DFT results

r2SCAN run on CsTlBr2 in No. 166 finished: unit-cell parameter a = 4.947 Å, c-axis lattice parameter = 24.17 Å
r2SCAN run on AgAlSe2 in P3m1, Ge substituting for Al, 25% Ge finished: unit-cell parameter a = 3.752 Å, c-axis lattice parameter = 7.137 Å, average bond length at the dopant site (6 nearest neighbors) = 2.663 Å, change in cell volume per atom = 1.630 %
r2SCAN run on Sc7Te in Cmcm, Br substituting for Te, 1 in 4 finished: unit-cell parameter a = 3.586 Å, b = 11.59 Å, c-axis lattice parameter = 18.62 Å, average bond length at the dopant site (11 nearest neighbors) = 3.129 Å, change in cell volume per atom = -0.810 %
r2SCAN+D3(BJ) run on SnS2 in R-3m, Se substituting for Sn (site 2 of 2), 1 in 12 finished: unit-cell parameter a = 3.652 Å, c-axis lattice parameter = 53.53 Å, average bond length at the dopant site (6 nearest neighbors) = 2.549 Å, change in cell volume per atom = -0.531 %
r2SCAN run on Y2Rh3Sn5 in No. 36, Cd_{Sn} center (site 2 of 5), 10% Cd substitution finished: unit-cell parameter a = 4.446 Å, b = 26.19 Å, c-axis lattice parameter = 7.199 Å, average bond length at the dopant site (4 nearest neighbors) = 2.807 Å, change in cell volume per atom = -0.333 %
r2SCAN run on SrSn2As2 in No. 166 finished: unit-cell parameter a = 4.242 Å, c-axis lattice parameter = 26.97 Å; vs measured: a = 4.204, c = 26.728 Å (quoted from the structure determination of Asbrand et al.)
r2SCAN run on D0c Pt3Al, Si_{Al} center, 1/8 substitution finished: unit-cell parameter a = 5.465 Å, c-axis lattice parameter = 7.901 Å, average bond length at the dopant site (12 nearest neighbors) = 2.747 Å, change in cell volume per atom = -0.042 %
HSE06 run on fergusonite LuNbO4 in C2/c, Ru substituting for Nb, 12.5% Ru finished: unit-cell parameter a = 6.945 Å, b = 10.86 Å, c-axis lattice parameter = 5.021 Å, average bond length at the dopant site (4 nearest neighbors) = 1.849 Å, change in cell volume per atom = -0.398 %
r2SCAN run on Ti10CuSb5 in No. 5 finished: unit-cell parameter a = 11.70 Å, b = 10.47 Å, c-axis lattice parameter = 5.213 Å
r2SCAN run on MgLa2CoO6 in R-3, Rh substituting for Co, 1 in 4 finished: unit-cell parameter a = 5.518 Å, c-axis lattice parameter = 13.23 Å, average bond length at the dopant site (6 nearest neighbors) = 1.971 Å, change in cell volume per atom = 1.675 %
r2SCAN+D3(BJ) run on Ga8Te2Se5S in No. 1, Cl_{Te} center (site 2 of 2), 1/4 substitution finished: unit-cell parameter a = 3.792 Å, b = 6.590 Å, c-axis lattice parameter = 16.67 Å, average bond length at the dopant site (3 nearest neighbors) = 2.543 Å, change in cell volume per atom = -1.200 %
r2SCAN run on Y8GaSe4S3 in R-3m, I substituting for Se (site 2 of 2), 25% I finished: unit-cell parameter a = 8.075 Å, c-axis lattice parameter = 20.36 Å, average bond length at the dopant site (6 nearest neighbors) = 3.136 Å, change in cell volume per atom = 3.345 %
r2SCAN run on ScCu5 in No. 216 finished: unit-cell parameter a = 6.824 Å, density ρ = 7.581 g/cc, average nearest-neighbor distance = 2.542 Å, mean nearest-neighbour (NN) distance of copper for a coordination number of 6 = 2.496 Å
r2SCAN run on SrCu3O4 in No. 223 finished: unit-cell parameter a = 5.664 Å
PBEsol run on beta-CoGa, In_{Ga} center, 1/16 substitution finished: unit-cell parameter a = 2.857 Å, average bond length at the dopant site (8 nearest neighbors) = 2.545 Å, change in cell volume per atom = 1.811 %
r2SCAN+rVV10 run on GeBi4Se7 in No. 164, Br_{Se} center (site 1 of 4), 1/21 substitution finished: unit-cell parameter a = 4.142 Å, c-axis lattice parameter = 22.81 Å, average bond length at the dopant site (6 nearest neighbors) = 3.224 Å, change in cell volume per atom = 1.152 %